Simulation summary

formula & space group & system & theory & remark & result & observed \\
\hline
B1 AlAs & - & - & PET-OMAD-S (machine-learned potential) & - & mean atomic volume 18.0 Å3/atom & AlAs (F-43m): volume = 22.67 Å³/atom (diffraction) \\
(010)-oriented HgZn$_3$S$_4$ surface & Cm & 7.9 Å film & PBEsol+D3(BJ) & doubtful: it includes the strain energy of another functional's geometry & surface energy per unit area 0.67 J m-2 & - \\
(111)-oriented Nb surface & - & 8.6 Å film & PET-OMAD-S (machine-learned potential) & - & surface energy per unit area 2.40 J m-2 & Nb (Im-3m): mean surface energy = 2.1 J/m² (high temperature, near melting point) \\
fcc Ir & Fm-3m & - & LDA & - & electronic density of states near the Fermi level (within about 0.2 eV) 0.967 states/eV per atom; ⟨v$_F$⟩ 7.573 10⁵ m/s & - \\
Al$_3$BiAsSb & P3m1 & - & PBEsol & - & calculated band gap E$_g$ 0.00 eV & - \\
TaNbCo$_4$ & F$\bar{4}$3m & Hf substitutional on Ta, 1 in 4 & SCAN & doubtful: the average over energy may be far from the value at the Fermi level itself, and can even change the other way & spin polarization near the Fermi level 13.15 % & - \\
TiO2(B) & C2/m & (110) surface, 3.6 Å film & r²SCAN & - & surface energy per unit area 0.67 J m-2 & TiO2 (rutile, P42/mnm): mean surface energy = 2.2 J/m² (calorimetry) \\
BeCd$_4$Zn$_3$Te$_8$ & Pm & neutral Zn antisite on the Cd site (site 2 of 4), 32-atom cell, from the pure elements & PBE & doubtful: it includes the strain energy of another functional's geometry & formation enthalpy -0.34 eV & - \\
CoRhAl2 & P4/mmm & (110) surface, 6.2 Å film & PBE & - & magnetization M 0.11 μB/atom & - \\
(001)-oriented PtSnS surface & P2$_1$3 & 12.2 Å film & PBE & - & WF 4.49 eV & - \\
chalcopyrite CuInSe2 & I-42d & - & PBE & doubtful: it includes the strain energy of another functional's geometry & ΔE$_f$ -0.43 eV/atom & formation enthalpy = -200 kJ/mol \\
ZrTiSi$_2$ & Pmc2$_1$ & neutral Zr vacancy, 32-atom cell & optB86b-vdW & - & electronic density of states near the Fermi level (within about 0.4 eV) 0.468 states/eV per atom & - \\